NiAs-type MgTe (P6$_{3}$/mmc), selenium-on-tellurium substitution, 1/24 substitution
functional: HSE06@PBE
calculated maximum gap around the Fermi energy: 1.552 eV
calculated energy gap between occupied and unoccupied states: 1.552 eV
experimental value: undoped MgTe (phase not stated): band gap = 3.6 eV

WSSe (P-3m1), neutral sulfur monovacancy, 24-atom supercell, +1.5% in-plane biaxial strain, (0001)-oriented in the ordered crystal's frame
functional: HSE06@PBE
calculated maximum gap around the Fermi energy: 0.834 eV
calculated energy gap between occupied and unoccupied states: 0.834 eV
experimental value: WSSe (P3m1): optical gap = 1.89 eV (film, 1 layer, 4 K, reflectance contrast and photoluminescence)

Mo$_{2}$Se$_{3}$Te (P3m1)
functional: HSE06@PBE
calculated maximum gap around the Fermi energy: 1.155 eV
calculated energy gap between occupied and unoccupied states: 1.155 eV
experimental value: Mo2Se3Te (alloy, P63/mmc): optical gap = 1.42 eV (1 layer, photoluminescence peak)

HfGe2SiO8 (P2)
functional: HSE03
calculated maximum gap around the Fermi energy: 4.215 eV
calculated energy gap between occupied and unoccupied states: 4.215 eV

Cu2ZnGeSe4 (I-4), neutral Se interstitial, 32-atom cell
functional: HSE06
calculated maximum gap around the Fermi energy: 0.314 eV
calculated energy gap between occupied and unoccupied states: 0.030 eV
experimental value: undoped Cu2ZnGeSe4 (I-4): band gap = 1.38 eV (powder, diffuse reflectance)

Ga$_{4}$TeSe$_{2}$S (P3m1), neutral tellurium-on-selenium antisite defect (site 1 of 2), supercell of 32 atoms
functional: PBE+D3(BJ)
calculated maximum gap around the Fermi energy: 0.460 eV
calculated energy gap between occupied and unoccupied states: 0.460 eV

calcium fluoride (CaF$_{2}$) (I4/mmm), oxygen-on-fluorine substitution, 25% O-doped, under -2% (001) epitaxial strain
functional: HSE06
calculated maximum gap around the Fermi energy: 5.995 eV
calculated energy gap between occupied and unoccupied states: 0.000 eV
net spin magnetic moment per cell: 1 μ_B
largest on-site spin moment: 0.759 μ_B
experimental value: undoped CaF2 (Fm-3m): band gap = 12.0 eV (approximate value)

magnesium aluminum oxide (Mg$_{3}$Al$_{2}$O$_{6}$) (R3m), silver-on-magnesium substitution (site 2 of 3), 1/12 substitution
functional: PBE
calculated maximum gap around the Fermi energy: 2.265 eV
calculated energy gap between occupied and unoccupied states: 0.000 eV

MnO (R-3m)
functional: HSE06
calculated maximum gap around the Fermi energy: 2.955 eV
calculated energy gap between occupied and unoccupied states: 2.955 eV
largest on-site spin moment: 4.518 μ_B
experimental value: ordered moment = 4.7 μB (NaCl type, rhombohedrally distorted, for Mn); MnO (manganosite, Fm-3m): band gap = 3.6 eV

Al$_{3}$PAs$_{2}$ (Imm2)
functional: PBE
calculated maximum gap around the Fermi energy: 1.471 eV
calculated energy gap between occupied and unoccupied states: 1.471 eV

In2GaAl2P5 (Cm), Sb substituting for P (site 3 of 5), 1 in 15
functional: HSE06@PBE
calculated maximum gap around the Fermi energy: 1.939 eV
calculated energy gap between occupied and unoccupied states: 1.939 eV

Ga2AlAs3 (P3m1), Bi substituting for As (next to 4 Ga), 1 in 12
functional: HSE06@PBE
calculated maximum gap around the Fermi energy: 0.752 eV
calculated energy gap between occupied and unoccupied states: 0.752 eV

half-Heusler ZrCoBi, neutral bismuth-on-zirconium antisite defect, supercell of 48 atoms
functional: PBE
calculated maximum gap around the Fermi energy: 0.633 eV
calculated energy gap between occupied and unoccupied states: 0.044 eV

Na3BiSe4 (I-43m)
functional: HSE06
calculated maximum gap around the Fermi energy: 1.837 eV
calculated energy gap between occupied and unoccupied states: 0.856 eV

WSeTe, freestanding sheet
functional: HSE06@PBE
calculated maximum gap around the Fermi energy: 1.966 eV
calculated energy gap between occupied and unoccupied states: 1.966 eV

zircon-type HfSiO$_{4}$, niobium-on-hafnium substitution, x_Nb = 25%
functional: HSE06@PBE
calculated maximum gap around the Fermi energy: 3.469 eV
calculated energy gap between occupied and unoccupied states: 2.596 eV
net spin magnetic moment per cell: 1 μ_B
largest on-site spin moment: 0.753 μ_B
experimental value: undoped HfSiO4 (amorphous): band gap = 6.0 eV